crystal & space group & system & method & remark & result & experimental value \\
\hline
Zr$_{2}$Ta & I4/mmm & - & LDA & doubtful & mean magnitude of the group velocity on the Fermi surface 2.705 10⁵ m/s & - \\
Ba3In2Zn & P4/mmm & on the lattice of Ba3Mg2Zn & r2SCAN+D4 & - & calculated bandgap energy 0.00 eV & - \\
ZnNbZr & I4mm & - & PBEsol & without LO-TO splitting & ω$_{max}$(Γ) 207 cm⁻¹ & - \\
AlMo$_{2}$ & Cmcm & - & r2SCAN+D3(BJ) & - & N(E) within ~0.2 eV of E$_{F}$ 0.522 states/eV per atom & - \\
LaGa2Ge2 & P-3m1 & - & BEEF-vdW & - & N(E) within ~0.2 eV of E$_{F}$ 0.376 states/eV per atom & - \\
LiKSe & P-6m2 & on the lattice of KLiS & HSE06 & - & calculated bandgap energy 3.36 eV & - \\
Ba$_{4}$SiP & P4/mmm & - & HSE06 & - & C$_{33}$ 56.46 GPa; C$_{44}$ 8.18 GPa; ν$_{H}$ 0.299; polycrystalline longitudinal sound velocity 3.250 km s⁻¹; v$_{t}$ (polycrystal) 1.740 km s⁻¹; θ$_{D}$ from elastic constants 169.1 K & - \\
MgPSe$_{2}$Br & C2/m & - & mTASK & doubtful & electron effective mass 0.39 mₑ & - \\
AlIn$_{2}$PAs$_{2}$ & Cm & - & PBEsol & - & highest Γ-point phonon frequency of the simulation cell 406.9 cm⁻¹ & - \\
1T-platinum disulfide & - & +1.5% biaxial strain in the (10-10) plane & GFN1-xTB (tight binding) & without LO-TO splitting & ω$_{max}$(Γ) 450 cm⁻¹ & PtS2 (P-3m1): highest zone-centre phonon = 343 cm⁻¹ (film, Raman) \\
W$_{4}$VZr & F-43m & - & PBEsol & - & N(E) within ~0.2 eV of E$_{F}$ 0.653 states/eV per atom; VRH shear modulus G 89.56 GPa; VRH Young's modulus 238.5 GPa; C$_{11}$ 332.8 GPa; C$_{12}$ 187.1 GPa; C$_{44}$ 102.8 GPa & - \\
NiFe$_{2}$Ta & P4/mmm & at 2.5 GPa & mBEEF & - & volume 12.0 Å³ per atom & - \\
ordered AlP$_{0.25}$As$_{0.5}$Sb$_{0.25}$ & I-4 & - & r²SCAN & - & C$_{13}$ 53.74 GPa; C$_{33}$ 112.0 GPa; C$_{44}$ 55.11 GPa; ν$_{H}$ 0.255; empirically estimated Vickers hardness 6.477 GPa; polycrystalline longitudinal sound velocity 6.030 km s⁻¹ & - \\
ordered Mg$_{0.5}$Hg$_{0.5}$S & P-4m2 & - & PBEsol & - & bulk modulus B 59 GPa & - \\
Y8Si5C & I-4 & +1.2% biaxial strain in the (001) plane & r²SCAN & - & a-axis length 8.686 Å; c 8.819 Å; ρ 4.311 g/cm^3; average nearest-neighbor distance 2.755 Å; min. Y–1NN distance 2.577 Å; distance from Y to its farthest first-shell neighbor 3.641 Å & - \\
iron monoboride & P-6m2 & - & r²SCAN & - & N(E) within ~0.2 eV of E$_{F}$ 0.404 states/eV per atom; mean magnitude of the group velocity on the Fermi surface 3.928 10⁵ m/s & - \\